Simulation summary

alpha-Mg3Sb2, -1.5% uniaxial strain along [11-20], other dimensions held / HSE06@PBE / computed smallest direct gap: 1.830 eV
tetragonal SnSiO4 (I-4, No. 82) / r²SCAN / computed smallest direct gap: 4.183 eV
cubic diamond (C), at 5 GPa / PBEsol / computed smallest direct gap: 5.599 eV [observed: C (diamond, Fd-3m) at ambient pressure: smallest direct gap = 7.3 eV]
wurtzite BP (P63mc, No. 186), +3% uniaxial strain along [0001], other dimensions held / HSE06@PBE / computed smallest direct gap: 3.472 eV [observed: BP (F-43m): smallest direct gap = 4.25 eV (film, photo- and electroreflectance)]
half-Heusler HfNiSn (F-43m) / vdW-DF-cx / computed smallest direct gap: 1.147 eV
rhombohedral ScInN2 (R3m, No. 160) / HSEsol / computed smallest direct gap: 2.334 eV
sphalerite-type CdTe, +3% uniaxial strain along [001], other dimensions held / PBE0@PBE / computed smallest direct gap: 2.016 eV [observed: unstrained CdTe (zinc blende, F-43m): band gap = 1.5 eV]
hexagonal SiC (P-6m2, No. 187), -1.5% biaxial strain in the (0001) plane, other dimensions held / GFN1-xTB (tight binding) / computed smallest direct gap: 2.399 eV [observed: unstrained SiC (3C, F-43m): smallest direct gap = 6.0 eV (298 K)]
rock-salt BaTe (Fm-3m), -2% biaxial strain in the (110) plane / GW (G0W0@PBE) / computed smallest direct gap: 2.724 eV
B1 CaS, at 1 GPa / GW (G0W0@LDA) / computed smallest direct gap: 4.971 eV [observed: CaS (NaCl structure, Fm-3m) at ambient pressure: smallest direct gap = 5.34 eV (2 K, at X)]
InAl2P2Sb (I-4m2) / GW (G0W0@PBE) / computed smallest direct gap: 1.632 eV
antifluorite Na2Se / rSCAN / computed smallest direct gap: 2.608 eV